| Crystal | Symmetry | System | Method | Remark | Result | measured |
|---|---|---|---|---|---|---|
| KCr$_2$F$_6$ | P$\bar{1}$, no. 2 | - | r2SCAN+U | - | magnetization M 0.00 Bohr magnetons per atom | - |
| Rb$_2$Sc$_2$SnSe$_5$ | P2$_1$/m, no. 11 | compare: mixture | LDA | - | V$_{LDA}$ 28.94 Å³/atom; LDA formation energy -1.364 eV per atom | - |
| KAuO$_2$ | Cmcm, no. 63 | - | HSE06 | - | calculated energy gap 3.23 eV | - |
| KBaBiTeO$_6$ | P4/nmm, no. 129 | - | HSE06 | - | magnetization M 0.00 Bohr magnetons per atom | - |
| BaMg$_2$Sb$_2$ | I4/mmm, no. 139 | - | r2SCAN+rVV10 | - | ρ 4.68 g cm⁻³; decomposition energy ΔE$_d$ (compound minus competing phases) 37 meV per atom; cohesive energy E$_c$ 3.21 eV per atom | BaMg2Sb2 (Al2CaSi2 type, P-3m1): density = 4.47 g/cm³ (X-ray density) |
| MgCrO$_3$ | Pc, no. 7 | - | r2SCAN+U+rVV10 | the magnetic order is undecided | site magnetic moment (max.) 1.70 μ_B; μ_0M_s 0.49 T; min(E$_{non}$-FM) − E$_{FM}$ 0.7 meV per magnetic atom | - |
| Cs$_2$SiH$_2$Br$_4$ | I4/mmm, no. 139 | - | r2SCAN | - | electronic dielectric permittivity ε$_{el}$ (r2SCAN meta-GGA) 2.74 | - |
| Sr$_2$NbN$_3$ | Cmc2$_1$, no. 36 | - | r2SCAN | - | E$_f$ -1.29 eV per atom | - |
| Rb$_2$Ca$_2$O$_3$(O$_2$)$_5$ | Pm, no. 6 | - | r2SCAN | - | E$_f$ -1.06 eV per atom | - |
| BaNpO$_3$ | Pnma, no. 62 | - | r2SCAN | - | E$_f$ -3.43 eV per atom | - |
| U$_5$RuN$_3$ | P4/mmm, no. 123 | - | r2SCAN | - | ρ 14.71 g cm⁻³; decomposition energy ΔE$_d$ (compound minus competing phases) 125 meV per atom; cohesive energy E$_c$ 6.31 eV per atom; electronic density of states at the Fermi level N(E$_F$) 1.36 per eV per atom | - |
| FeRhIr | Cmcm, no. 63 | - | r2SCAN | - | ρ 14.37 g cm⁻³; cohesive energy E$_c$ 5.84 eV per atom; electronic density of states at the Fermi level N(E$_F$) 0.786 per eV per atom | - |
| K2CrReO6 | Fm-3m | - | HSE06 | - | magnetization M 0.00 Bohr magnetons per atom | - |
| Mn$_2$CoGe$_2$ | I4/mmm, no. 139 | - | r2SCAN | - | volume per atom 13.6 Å³/atom | - |
| NaZnN | Cmme, no. 67 | - | r2SCAN | - | volume per atom 15.0 Å³/atom | - |
| NaH4BO4 | C2 | - | r2SCAN+rVV10 | - | volume per atom 7.6 Å³/atom | NaH4BO4 (P21/c): volume = 8.88 Å³/atom (diffraction) |